DFT results

With r²SCAN, we obtain for SnSi4Ge5 [I-4] (+1% uniaxial strain along [100]) (remark: doubtful) an average electron effective mass of 0.26 m₀. Calculations on ordered ZnS₀.₅Se₀.₅ [#115] with LAK yield a calculated Eg (direct) of 2.438 eV. Calculations on NiCuAl₄ [#123] with PBE yield an average DOS within approximately ±0.2 eV of the Fermi level of 0.361 states/eV per atom. With PBE, we obtain for ordered In₁.₅Al₀.₅O₃ [#155] (ordered R3 structure with 38% unlike-atom pairs) an average electron effective mass of 0.19 m₀. Measurements on unstrained Cd (P63/mmc) find a band gap of 0 eV (a metal, no gap). Calculations on hcp elemental cadmium (+2.25% uniaxial deformation along [112̄0], cell otherwise fixed) with PBE yield a calculated bandgap energy of 0.00 eV. Calculations on an isolated sheet of PbSn₃O₄ with HSE06@PBE yield a calculated bandgap energy of 3.35 eV. With PBE, we obtain for Ba₂SrTi₃O₉ [#123] (-4.5% axial strain in the [100] direction) a calculated bandgap energy of 1.69 eV. Calculations on germanium(II) telluride [#187] with PBEsol yield an average DOS within approximately ±0.2 eV of the Fermi level of 0.404 states/eV per atom and a Fermi velocity averaged over the Fermi surface of 8.393 10⁵ m/s. With PBE, we obtain for CSi3 [P3m1] (+0.5% uniaxial strain along [0001]) an average strain perpendicular to the loading direction of -0.126 %. Experimentally, unstrained CdS (P63mc) has an electronic permittivity of 5.26. Experimentally, unstrained CdS (greenockite, P63mc) has a refractive index of 2.5. With PBEsol, we obtain for wurtzite CdS [P63mc] (-2.4% uniaxial strain along [11-20]) (remark: doubtful) a one-third of the trace of the high-frequency dielectric tensor of 6.299 and an orientationally averaged refractive index in the long-wavelength limit of 2.510. With PET-OMat-S (machine-learned potential), we obtain for Cd₃CoS₄ [#38] an incompressibility of 57 GPa. Calculations on CrWB₂ [#38] ((100)-plane biaxial strain: -1.2%) with PET-OMat-S (machine-learned potential) yield a V/N of 9.4 Å³ per atom. With PBEsol, we obtain for Cs₂AuInBr₆ [#225] (under an applied pressure of 1.5 GPa) an average DOS within approximately ±0.2 eV of the Fermi level of 0.159 states/eV per atom. With SevenNet-0 (machine-learned potential), we obtain for Hf₆TaNbC₈ [#12] a Hill-averaged shear modulus GH of 143.6 GPa, a polycrystalline Young's modulus (Hill) of 364.8 GPa, a Poisson's ratio from the Hill-averaged bulk and shear moduli of 0.270, a vL (polycrystal) of 6.107 km s⁻¹, a transverse acoustic velocity vT in polycrystalline form of 3.426 km s⁻¹ and a Debye temperature from elastic wave velocities of 492.8 K. With rev-vdW-DF2, we obtain for InScZnO₄ [#160] a calculated Eg (direct) of 1.882 eV. In the lab, Si0.5Ge0.5 (diamond-type random alloy, Fd-3m) shows a highest zone-centre phonon of 490 cm⁻¹ (film, 300 K, Raman scattering). With PET-MAD-S 1.6 (machine-learned potential), we obtain for zinc blende Si₀.₅Ge₀.₅ [#216] ((001)-plane biaxial strain: +0.75%) (remark: without LO-TO splitting) a highest Γ-point phonon frequency of 409 1/cm. With PBE, we obtain for Pb₂CGe [#160] an average DOS within approximately ±0.2 eV of the Fermi level of 0.238 states/eV per atom. With LDA, we obtain for BaPbZr₂O₆ [#123] a calculated Eg (direct) of 3.505 eV. Calculations on ZrTi2VC4 [Pmmm] with PBE yield an a of 3.098 angstrom, a unit-cell edge length b of 4.411 angstrom, a c of 6.213 angstrom, a volumetric mass density of 5.593 g/cm^3, an average nearest-neighbor distance of 2.153 angstrom and a distance from titanium to the closest atom in its first coordination shell of 2.161 angstrom. Calculations on YNbO4 [P2/c] (started as Pc) with PBEsol (remark: doubtful: it includes the strain energy of another functional's geometry) yield a ΔE relative to P2/c of -0.01 meV atom⁻¹. Experimentally, CsBr (CsCl type, Pm-3m) at ambient pressure has a density of 4.44 g/cm³ (293 K). Experimentally, CsBr (β, rock-salt, Fm-3m) at ambient pressure has a = 7.23 Å. Calculations on rock salt caesium bromide [#225] (under an applied pressure of 1 GPa) with PBEsol yield an a of 7.034 angstrom, a volumetric mass density of 4.062 g/cm^3, an average nearest-neighbor distance of 3.517 angstrom, a distance from cesium to the closest atom in its first coordination shell of 3.517 angstrom, a longest center-to-vertex distance in the Cs coordination polyhedron of 3.517 angstrom and a relative volume variation of -6.437 %. With PBE, we obtain for HfZr₅O₆ [#174] (constrained to the HfTi₅O₆ lattice) an average DOS within approximately ±0.4 eV of the Fermi level of 0.074 states/eV per atom. With PBE, we obtain for CuGeO2 [P4/nmm] (at 7.5 GPa) a calculated bandgap energy of 0.00 eV. With optB86b-vdW, we obtain for PbVGe2 [P-4m2] (on the lattice of PbSiGe2) a net magnetization of 0.16 μB/atom.